Calculated properties

Calculations on GaAl2As2Sb (I-4m2) with DFT (LDA) yield a harmonic average of the effective mass of holes over crystal directions of 0.158 mₑ.
With PET-OMat-S (machine-learned potential), we obtain for YTi3 (Cmcm) an atomic volume of 20.5 A^3/atom.
With DFT-HSE06, we obtain for NaBrF2 (P63/mmc) a theoretical lowest direct bandgap of 3.289 eV and a harmonic average of the effective mass of holes over crystal directions of 1.336 mₑ.
With SevenNet-l3i5 (machine-learned potential), we obtain for GaAl3BSb5 (R3m) a compression modulus of 56 GPa.
Calculations on In2PbI6 (R3) with DFT-PBEsol yield a length of lattice vector a of 7.887 Å, a c lattice constant of 20.14 Å, a density of 5.503 g cm⁻³, a mean nearest-neighbour distance of 3.000 Å and a nearest-neighbor distance averaged over I atoms of 2.926 Å.
Calculations on cinnabar CdTe with DFT-PBEsol (remark: doubtful: the gap is so narrow that the bands may be crossed or inverted) yield a theoretical band gap of 0.09 eV. In the lab, CdTe (β, F-43m) shows a band gap of 1.44 eV (300 K).
Calculations on Ta4Cr3 (P6/mmm) with SCAN+rVV10 yield an atomic volume of 14.9 A^3/atom.
With DFT-r2SCAN, we obtain for Ti2GeO (R3m) a density of 6.018 g cm⁻³, a mean nearest-neighbour distance of 2.303 Å, a length of lattice vector a of 2.869 Å, a c lattice constant of 21.41 Å and an average distance from the Ge site to its 6 nearest neighbors of 2.733 Å.
Calculations on MgCd2ZnO4 (P3m1) with DFT-r2SCAN yield an atomic volume of 14.0 A^3/atom.
With LAK, we obtain for α-SnS (under biaxial strain of -2.25% in the (001) plane) a theoretical lowest direct bandgap of 1.584 eV. When unstrained SnS (alpha-SnS, orthorhombic Pnma) is measured, the smallest direct gap is 1.3 eV (single crystal, 300 K, spectroscopic ellipsometry).
Calculations on ScAgAl (Amm2) with DFT-PBEsol (remark: doubtful: it relaxed to a cell whose proportions differ from the given one's by over 8%) yield a polycrystalline shear wave velocity of 3.085 km s⁻¹ and a Debye temperature ΘD from the average sound velocity of 387.4 K.
With DFT-r2SCAN, we obtain for Ca2CuO3 (Immm) (+2% biaxial strain in the (100) plane, other dimensions held) (remark: without LO-TO splitting) a top zone-centre optical mode of 589 1/cm. Measurements on unstrained Ca2CuO3 (Immm) find a highest zone-centre phonon of 670 cm⁻¹ (powder, FTIR transmission).
With AM05, we obtain for CaScZn4 (F-43m) a DOS within ~0.2 eV of EF of 0.494 states/eV per atom.
With DFT-HSE06, we obtain for FrRb2TaO4 (I-42m) a minimum optical phonon frequency ω_min at the Γ point (imaginary modes negative) of -33.57 1/cm.
Calculations on InGaPSb (P3m1) (+4.5% shear strain between [0001] and [1-100]) with DFT-HSE06 yield a theoretical lowest direct bandgap of 0.533 eV, a strain energy Es of 4.664 meV atom⁻¹ and a shear stress σs of 1.213 GPa.
Calculations on Eu4O4SeS (C2/m) with DFT-r2SCAN yield a magnetic moment of 2.40 Bohr magnetons per atom.